Task: estimate the PBE+rVV10L result for intermetallic AlCu (space group R-3m).
Answer: cell volume per atom 13.7 Å³/atom
Experiment gives AlCu (C2/m) a volume of 14.03 Å³/atom (diffraction).